Simulation summary

Cr7IrTa8O32 (space group P1) by r²SCAN+U -> shear modulus 108 GPa, Young's modulus 279 GPa
L12 Fe3Pt (space group Pm-3m) by r2SCAN -> largest atomic moment 3.11 μB, magnetisation 2.08 T, size of the spin polarisation at Fermi level 77 %, lead of parallel spins over the best other order 118 meV per magnetic atom [observed: ordered moment = 2.7 μB (for Fe), saturation moment per atom = 2.24 μB (Cu3Au type, 0 K, ordered state)]
HeZr₁₀Si₆ (space group P6̄2m), spin polarisation off by r2SCAN -> energy of formation -0.70 eV per atom
intermetallic Ru₂Pd(0001) surface (space group P3̄m1), sites: 1 by RPA, on RPBE's structures -> adsorption energy of OH in the RPA 0.66 eV
KB9As2P8 (space group C222) by r2SCAN -> volume 13.3 Å³ per atom
gallium niobium oxide Ga₇NbO₁₂ (space group P1̄) by r2SCAN -> bulk modulus 176 GPa
Na₃CuGa₄Si₈O₂₄ (space group P2) by r2SCAN -> calculated band gap 1.69 eV
SrLaMgTaO₆ (space group Pc) by TASK -> calculated excess of the least direct gap over the band gap in TASK 0.00 eV
calcium lanthanum germanide Ca₂La₃Ge₃ (space group P6₃/mcm) by r2SCAN -> net moment 0.00 μB per atom
intermetallic LiTa₃Os₄(110) surface (space group Im3̄m) by r2SCAN -> surface energy 2.96 J/m²
BeAl₂SiO₆ (space group Pnma) by r²SCAN+rVV10 -> bulk modulus 256 GPa
trirutile-type MgTa₂O₆ by r2SCAN -> calculated band gap 3.39 eV [observed: optical gap = 4.28 eV (at an unstated temperature, from the absorption edge in transmission, on a single crystal)]
strontium magnesium tin oxide SrMgSn₂O₆ (space group P4₂/nmc) by r²SCAN+rVV10 -> calculated band gap 2.87 eV
intermetallic Mg₃Co₄Al₈ (space group Fm3̄m) by r2SCAN -> density 4.11 g/cm³, energy above competing phases 119 meV/atom, cohesive energy 3.75 eV/atom, states at Fermi level 0.37 per eV per atom
potassium tungsten telluride KW₆Te₈ (space group R3̄), (101̄1) facet by r2SCAN (remark: on (10−11), C next to W, H to Te and W) -> energy of CH4's fragments side by side in r2SCAN 0.87 eV
intermetallic BaSrPt(0001) surface (space group R3̄m), alternative slab cut by r²SCAN+rVV10 -> surface energy 0.33 J/m²